Within DFT-LDA, ScPtSb (scandium platinum antimonide) (F4̄3m) (cell parameters taken from ScNiSb) is found to have a calculated band gap of 0.78 eV.

NbTaYLaO₈ (P2) (+0.75% (001) biaxial strain) was studied in HSE06@PBE, where its calculated band gap equals 5.48 eV.

Within HSE06 hybrid DFT, Na3N (P63/mmc) is found to have a calculated band gap of 0.15 eV.

Within r2SCAN meta-GGA, Al4TeSe2S (P3m1) is found to have a calculated band gap of 1.02 eV.

PbCsI₂Br (Pmmm) (Pmmm prior to relaxation) was studied in GW (G0W0@PBE), where its calculated band gap equals 2.95 eV.

Experimentally, MgO (Fm-3m) has a band gap of 7.8 eV (rock-salt, approximate). Within GW (G0W0@PBEsol), MgO (Fm-3m) is found to have a calculated band gap of 7.24 eV.

In experiments on InAs0.50Sb0.50 (alloy, zinc blende, F-43m), the band gap is 0.11 eV (film, 5 K, magneto-infrared transmission). Within HSE06 hybrid DFT, In2SbAs (P-4m2) (+3% uniaxial strain along [001]) is found to have a calculated band gap of 0.00 eV.

YbTiWO6 (P4mm) was studied in LDA+U (remark: 4f levels left out), where its calculated band gap equals 0.00 eV.

Within PBE0@PBE, a freestanding sheet of SnSSe is found to have a calculated band gap of 1.47 eV.

Within WC, Pb₂TiSnO₆ (lead titanium tin oxide) (P4/mmm) (cell parameters taken from Ba₂TiSnO₆) is found to have a calculated band gap of 1.56 eV.

ordered Ga₀.₈₇₅Al₀.₁₂₅P₀.₃₇₅As₀.₆₂₅ (Cm) (-1.6% (001) biaxial strain) was studied in PBE0@PBE, where its calculated band gap equals 2.44 eV.

intermetallic Mo₂Co (Fm3̄m) was studied in r2SCAN+rVV10, where its calculated band gap equals 0.00 eV.

When CaCd2P2 (P-3m1) at ambient pressure is measured, the band gap is 1.58 eV (powder, photoluminescence). Within DFT (PBEsol), CaCd₂P₂ (calcium cadmium phosphide) (P3̄m1) (1.5 GPa) is found to have a calculated band gap of 0.96 eV.

TiMoAl2 (Amm2) was studied in optB88-vdW, where its calculated band gap equals 0.00 eV.

As measured, SnO2 (tetragonal) has a band gap of 3.6 eV (bulk value). Within AM05, SnO2 (P42/nmc) is found to have a calculated band gap of 1.09 eV.

LiBiV4O12 (P-1) (at 2.5 GPa) was studied in DFT-LDA, where its calculated band gap equals 1.41 eV.

In the lab, Ga0.75Al0.25N (alloy) shows an optical gap of 4.2 eV (film, nanostructure, 10 K, approximate absorption edge, waveguide layer in GaN quantum dot heterostructure, photoluminescence excitation). ordered Ga₀.₇₅Al₀.₂₅N (Cm) (ε_[001] = +3%, uniaxial) was studied in HSE06@PBE, where its calculated band gap equals 3.53 eV.

vacancy-ordered double perovskite K2PtBr6 (Fm-3m) was studied in DFT-LDA, where its calculated band gap equals 0.71 eV.

MgGeO₂ (C2/m) (20 GPa) was studied in HSE06@PBE, where its calculated band gap equals 3.39 eV.

HgMnTe₂ (mercury manganese telluride) (P3̄m1) (cell parameters taken from CdMnTe₂) was studied in DFT (PBEsol), where its calculated band gap equals 0.00 eV.

WTaS₂Se₂ (P3m1) (-1.5% (0001) biaxial strain) was studied in rSCAN, where its calculated band gap equals 0.00 eV.

CsBiF₆ (cesium bismuth fluoride) (R3̄) (+1% (0001) biaxial strain) was studied in DFT (PBE), where its calculated band gap equals 2.91 eV.

TaNbO₅ (tantalum niobium oxide) (Pmc2₁) (ε_biax = +2.4% in the (010) plane, all other strains zero) was studied in HSE06@PBE, where its calculated band gap equals 4.51 eV.

Within DFT (PBE), Cs2NaBiI6 (Fm-3m) is found to have a calculated band gap of 2.11 eV.